{"compound": "tetragonal ordered CsBaAs0.5Sb0.5", "space_group": "P4mm, tetragonal", "method": "DFT-LDA", "harmonic mean of the directional hole effective masses [m_0]": 0.788}
{"compound": "Cu2CoIrS4", "space_group": "Pm", "method": "N12", "average volume per atom [A^3/atom]": 17}
{"compound": "orthorhombic V2NbSb", "space_group": "Ama2, orthorhombic", "method": "r2SCAN meta-GGA", "formation energy from the elements [eV/atom]": -0.3}
{"compound": "trigonal InGa3NSb3", "space_group": "P3m1, trigonal", "method": "DFT-LDA", "remark": "doubtful: it includes the strain energy of another functional's geometry", "formation energy from the elements [eV/atom]": 0.2}
{"compound": "trigonal HfZrTiSe6", "space_group": "P312, trigonal", "system": "at 2 GPa", "method": "rVV10", "density of states N(E) averaged over approximately EF ± 0.2 eV [states/eV per atom]": 0.198}
{"compound": "hexagonal Co6ZnGaPb4", "space_group": "P6/mmm, hexagonal", "method": "GGA-PBEsol", "bulk modulus B0 [GPa]": 120}
{"compound": "Zr3NbSi2C2", "space_group": "P3m1", "method": "HSE06 hybrid DFT", "density of states N(E) averaged over approximately EF ± 0.2 eV [states/eV per atom]": 0.412}
{"compound": "rhombohedral Ga3AlBP5", "space_group": "R3m, rhombohedral", "method": "GGA-PBEsol", "elastic constant C13 [GPa]": 47.90, "elastic constant C33 [GPa]": 210.2, "elastic constant C44 [GPa]": 50.35, "Voigt-Reuss-Hill Poisson ratio ν_VRH": 0.251, "Vickers hardness HV from an empirical formula [GPa]": 8.396, "longitudinal wave velocity of the polycrystalline aggregate [km s⁻¹]": 6.806}
{"compound": "AgIn2Sn", "space_group": "Cm", "method": "PET-OMAD-S (machine-learned potential)", "formation energy from the elements [eV/atom]": 0.0}
{"compound": "cubic CaZrH6", "space_group": "Fm-3m, cubic", "method": "PET-MAD-S 1.6 (machine-learned potential)", "bulk modulus B0 [GPa]": 28}
{"compound": "tetragonal Y4RuCu3", "space_group": "P4/mmm, tetragonal", "method": "GGA-PBEsol", "remark": "without LO-TO splitting", "highest-frequency Γ mode without LO–TO splitting [1/cm]": 199}
{"compound": "γ-tungstia", "system": "-3% uniaxial strain along [100]", "experimental value": "unstrained WO3 (P21/c): volume 13.22 Å³/atom (diffraction)", "method": "PET-OMat-S (machine-learned potential)", "average volume per atom [A^3/atom]": 14}
{"compound": "monoclinic Li2AcInSe3S", "space_group": "Cm, monoclinic", "method": "GGA-PBEsol", "average volume per atom [A^3/atom]": 24}
{"compound": "orthorhombic Na2Pd3O4", "space_group": "Immm, orthorhombic", "method": "HSE06 hybrid DFT", "calculated energy gap [eV]": 2.0}
{"compound": "B2 RhGa", "space_group": "Pm-3m, cubic", "experimental value": "volume 13.55 Å³/atom (diffraction)", "method": "r2SCAN meta-GGA", "average volume per atom [A^3/atom]": 14}
{"compound": "cubic ordered Zn0.75Cd0.25Se", "space_group": "P-43m, cubic", "method": "r2SCAN meta-GGA", "theoretical density [g cm⁻³]": 5.360, "mean nearest-neighbor separation [Å]": 2.487, "a [Å]": 5.783, "Zn–neighbour distance averaged over the 4 closest atoms [Å]": 2.468, "Cd–neighbour distance averaged over the 4 closest atoms [Å]": 2.621}